First-principles data

DFT-PBE gives NiCu₂Sn (Pmmn) (using the AgCu₂Sn cell parameters) a density of states within about 0.2 eV of the Fermi level of 0.564 states/eV per atom.

DFT-PBE predicts that NbTa₂Si₆ (C222) has a density of states within about 0.2 eV of the Fermi level of 0.370 states/eV per atom.

DFT-PBEsol predicts that Al2Mo (P-3m1) has a density of states within about 0.2 eV of the Fermi level of 0.567 states/eV per atom and a mean Fermi velocity of 4.276 10⁵ m/s.

DFT-PBE predicts that MoH (P42/mmc) (on the lattice of TiH) has a density of states within about 0.2 eV of the Fermi level of 0.686 states/eV per atom and a mean Fermi velocity of 4.265 10⁵ m/s.

WC predicts that CoCuSn2 (P-3m1) (-1% biaxial strain in the (11-20) plane) has a density of states within about 0.2 eV of the Fermi level of 0.638 states/eV per atom and a mean Fermi velocity of 5.450 10⁵ m/s.

revPBE gives InBP₂ (P3m1) (uniaxially strained by +1% along [0001]) a density of states within about 0.2 eV of the Fermi level of 0.099 states/eV per atom, an energy relative to the unstrained cell of 1.467 meV/atom and a uniaxial stress, positive in tension of 2.033 GPa.

PBE+D3 predicts that SnGeS₂Te₂ (Pm) (under 3 GPa) has a density of states within about 0.2 eV of the Fermi level of 0.401 states/eV per atom.

DFT (LDA) gives InAlSe₂Te (Cm) (uniaxially strained by +0.75% along [100]) a density of states within about 0.2 eV of the Fermi level of 0.137 states/eV per atom.

DFT-PBE predicts that Cu₂SbBi (P6̄m2) has a density of states within about 0.2 eV of the Fermi level of 0.422 states/eV per atom and a mean Fermi velocity of 8.009 10⁵ m/s.

DFT-PBEsol gives B2 RuAl (Pm-3m) a density of states within about 0.2 eV of the Fermi level of 0.786 states/eV per atom, a mean Fermi velocity of 5.623 10⁵ m/s, a shear modulus (Hill average) of 113.9 GPa, a Young's modulus (Hill average) of 291.2 GPa, an elastic constant C11 of 335.1 GPa and an elastic constant C12 of 161.2 GPa. In experiments on it, the shear modulus is 106 GPa (polycrystal, experimental column of Table 8) and the Young's modulus is 267 GPa.

DFT-PBEsol gives TiNiSi₂ (P4/mmm) (uniaxially strained by +2% along [001]) a density of states within about 0.2 eV of the Fermi level of 0.492 states/eV per atom, an energy relative to the unstrained cell of 3.302 meV/atom and a uniaxial stress, positive in tension of 4.226 GPa.

DFT-PBEsol gives Pt₅NiGe₃Si (Amm2) a density of states within about 0.2 eV of the Fermi level of 0.407 states/eV per atom.